According to PET-OMat-S (machine-learned potential), NiNbTi₂Si₈ (#25) (remark: without LO-TO splitting) has a maximum zone-center phonon frequency (no LO-TO splitting) of 440 1/cm.
According to GGA-PBEsol, SnS2 (Fd-3m) (+1% uniaxial strain along [110]) (remark: without LO-TO splitting) has a maximum zone-center phonon frequency (no LO-TO splitting) of 315 1/cm. Measurements on unstrained SnS2 (P-3m1) find a highest zone-centre phonon of 339 cm⁻¹ (single crystal, room-temperature far-infrared reflectivity).
At the PET-MAD-S 1.6 (machine-learned potential) level, VN (P-6m2) (on the lattice of NbN) (remark: without LO-TO splitting) shows a maximum zone-center phonon frequency (no LO-TO splitting) of 414 1/cm.
According to SevenNet-0 (machine-learned potential), TaSi₂ (#139) (on the lattice of WSi2) (remark: without LO-TO splitting) has a maximum zone-center phonon frequency (no LO-TO splitting) of 380 1/cm.
According to CHGNet 0.3.0 (machine-learned potential), wurtzite GaP (-1% biaxial strain in the (10-10) plane) (remark: without LO-TO splitting) has a maximum zone-center phonon frequency (no LO-TO splitting) of 220 1/cm. Experimentally, unstrained GaP (zinc blende, F-43m) has a highest zone-centre phonon of 367.3 cm⁻¹ (300 K, Raman scattering).
According to LDA, tetragonal YOCl (+3.38% shear strain between [001] and [100]) (remark: without LO-TO splitting) has a maximum zone-center phonon frequency (no LO-TO splitting) of 537 1/cm.
According to GGA-PBEsol, TiSrO₃ (#99) (remark: doubtful; without LO-TO splitting) has a maximum zone-center phonon frequency (no LO-TO splitting) of 545 1/cm. Measurements on TiSrO3 (cubic perovskite, Pm-3m) find a highest zone-centre phonon of 546.1 cm⁻¹ (single crystal, 300 K, FTIR reflectivity).
At the PET-OMat-S (machine-learned potential) level, NiO (P42/mmc) (remark: without LO-TO splitting) shows a maximum zone-center phonon frequency (no LO-TO splitting) of 659 1/cm. Measurements on NiO (R-3m) find a highest zone-centre phonon of 398.6 cm⁻¹ (295 K, infrared reflectivity).